LaEuTi₂O₆ (#123) was studied in PET-OMat-S (machine-learned potential), where its lowest ω_opt(Γ) (< 0 if imaginary) equals 39.32 cm⁻¹.
Cl (#64) was studied in rev-vdW-DF2 (remark: without LO-TO splitting), where its ω_max(Γ) equals 451 cm⁻¹. When it is measured, the highest zone-centre phonon is 540 cm⁻¹ (15 K, Raman spectroscopy).
Within LDA+U, Cd2Mn2SSe3 (P1) (+2.4% uniaxial strain along [001]) is found to have a net magnetic moment μ of 0.0 μB/atom.
CaPdSnGe (#160) (lattice parameters set to CaPdGaGe values) was studied in AM05, where its density of electronic states g(E) within roughly 0.2 eV on either side of the Fermi level equals 0.411 states/eV per atom and its mean magnitude of the group velocity on the Fermi surface equals 5.567 10⁵ m/s.
Within MACE-MPA-0 (machine-learned potential), B₅NPAs₃ (#44) is found to have a lowest ω_opt(Γ) (< 0 if imaginary) of 117.7 cm⁻¹.
Within DFT (r2SCAN), FeCoCl₃I (#1) is found to have a maximum site-projected spin moment of 3.457 Bohr magnetons.
Within rev-vdW-DF2, W2V2STe7 (P3m1) (-2% biaxial strain in the (0001) plane) is found to have a net magnetic moment μ of 0.1 μB/atom.
Sc₂Ge₂O₇ (#15) (lattice parameters set to Al₂Ge₂O₇ values) was studied in mBJ (remark: doubtful), where its hole effective mass mh* harmonically averaged over directions equals 3.304 mₑ.